Calculated properties

[HSE06 hybrid DFT] orthorhombic PbI2 (lead iodide) (space group Pnnm): theoretical direct band gap = 2.87 eV; vs lab value: PbI2 (P-3m1): band gap 2.5 eV (earlier measurements by other methods)
[r2SCAN meta-GGA] NaWO3 (space group P-1): V/N = 11.7 Å3/atom; vs lab value: NaWO3 (Pm-3m): volume 11.41 Å³/atom (diffraction)
[r2SCAN meta-GGA] trigonal Ni2Ga2Ge (nickel gallium germanide) (space group P3m1), (11-20) slab, spin-restricted: vacuum work function = 4.72 eV
[r²SCAN+rVV10] Cs4Mg3H10 (space group I4/mmm): V/N = 16.6 Å3/atom
[HSE06 hybrid DFT] ScWN3 (space group R3c): formation energy per atom = -0.94 eV per atom
[r2SCAN meta-GGA] PtAg2 (space group Immm): shear modulus of elasticity = 43 GPa, E = 118 GPa
[r2SCAN meta-GGA] tetragonal LaScGeTe (space group P42/mmc): shear modulus of elasticity = 33 GPa, E = 82 GPa
[r2SCAN meta-GGA] rhombohedral BaLaSe2 (barium lanthanum selenide) (space group R-3m): V/N = 31.9 Å3/atom
[r2SCAN meta-GGA] orthorhombic CsZr12Si12Te7Se5I (space group Amm2): theoretical electronic band gap = 0.00 eV
[the study of a defect in HSE06 (with r²SCAN's lattice and size correction)] monoclinic BaSr5O6 (barium strontium oxide) (space group C2/m), point defect Ag_{Sr}: donor level below the CBM (HSE06) = 3.95 eV, defect acceptor ionization energy E_A − E_V calculated with HSE06 = 1.08 eV, min(E_T − E_V, E_C − E_T) for the deepest defect level in HSE06 = 1.08 eV
[r²SCAN+D4] β-GeSe2 (space group P21/c): shear modulus of elasticity = 9 GPa, E = 22 GPa; vs lab value: GeSe2 (amorphous): shear modulus 11 GPa, Young's modulus 27.5 GPa
[RPA on RPBE's orbitals, for r²SCAN's lowest face] rhombohedral NaTaN2 (sodium tantalum nitride) (space group R-3m): surface energy in the random phase approximation = 0.99 J/m2
[RPBE] orthorhombic Th5InAs4 (thorium indium arsenide) (space group Cmcm): H adsorption energy (RPBE) = 0.14 eV
[r2SCAN meta-GGA] orthorhombic Zr3As2 (zirconium arsenide) (space group Pnma): shear modulus of elasticity = 67 GPa, E = 173 GPa
[r²SCAN+rVV10, against HSE06's band edges] monoclinic HfZrBr8 (hafnium zirconium bromide) (space group P2), point defect Se_{Br}: donor level below the CBM = 2.94 eV, acceptor level above the VBM = 1.64 eV, depth ΔE of the deepest defect level from the closer of E_c and E_v = 1.64 eV, acceptor PL peak energy = 1.34 eV, classical capture barrier = 0.53 eV
[r²SCAN+rVV10] rhombohedral GaAl3Te5 (gallium aluminum telluride) (space group R32), (13-41) slab (remark: perhaps lowered by a distortion): specific surface energy = 0.40 J/m2
[r²SCAN+rVV10] triclinic NaAgNi2V2O8 (space group P-1): mass density = 4.32 g/cm³, energy relative to competing phases = 40 meV/atom, atomisation energy per atom = 5.25 eV per atom
[r2SCAN meta-GGA] hexagonal Hf2Mo3N6 (hafnium molybdenum nitride) (space group P63/mcm): formation energy per atom = -1.06 eV per atom
[optB86b-vdW] AlS2 (space group P-4m2): net spin moment = 0.00 Bohr magnetons per atom
[r2SCAN meta-GGA] DyRuGeSi (space group P21/m): formation energy per atom = -0.89 eV per atom
[r2SCAN meta-GGA] TiTaN3 (space group R3c), (01-12) surface: specific surface energy = 1.48 J/m2
[an estimate of Ce³⁺'s light (PBEsol ΔSCF and a learned potential's force constants, scaled to measurement)] Ba2CaZrH2O4 (space group P4/mbm): estimated Ce³⁺ 5d→4f emission energy = 0.88 eV
[r2SCAN meta-GGA] Mg24HgZn7O32 (space group P4/mmm): mass density = 4.73 g/cm³, energy relative to competing phases = 52 meV/atom
[HSE06 hybrid DFT] orthorhombic Cs2TiTeS2 (space group Cmcm): theoretical electronic band gap = 1.84 eV
[r2SCAN meta-GGA] monoclinic Co5Ga4Sb2 (cobalt gallium antimonide) (space group C2/m): formation energy per atom = -0.08 eV per atom
[r2SCAN meta-GGA] monoclinic Na8Ta9N18 (sodium tantalum nitride) (space group C2/m), (11-1) slab: specific surface energy = 0.97 J/m2
[r2SCAN meta-GGA] monoclinic intermetallic TaPd10Cu4 (space group C2/m): net spin moment = 0.00 Bohr magnetons per atom
[r²SCAN+rVV10] rhombohedral AuCrS2 (gold chromium sulfide) (space group R-3m): shear modulus of elasticity = 32 GPa, E = 86 GPa
[r²SCANh] tetragonal BiFeCl4 (bismuth iron chloride) (space group P4/nnc): theoretical direct band gap = 2.53 eV, theoretical band-gap energy (incl. SOC) = 2.26 eV, mass density = 3.87 g/cm³, energy relative to competing phases = 38 meV/atom
[r²SCAN+U+rVV10] tetragonal Cu2RuO5 (copper ruthenium oxide) (space group I4mm): shear modulus of elasticity = 25 GPa, E = 62 GPa
[RPBE] tetragonal intermetallic Y2MgNi2 (space group P4/mbm), (110) slab (remark: on (110), next to Ni and Y): RPBE activation energy for N2* dissociation = 1.37 eV, RPBE energy of the N2 dissociation transition state relative to the gas-phase molecule and clean surface = 0.11 eV, RPBE energy of N2 fragments coadsorbed on neighboring sites = -1.84 eV
[GW (G₀W₀@r²SCAN)] monoclinic KSc3In2Se6 (potassium scandium indium selenide) (space group C2/m), start: r²SCAN: theoretical electronic band gap = 1.49 eV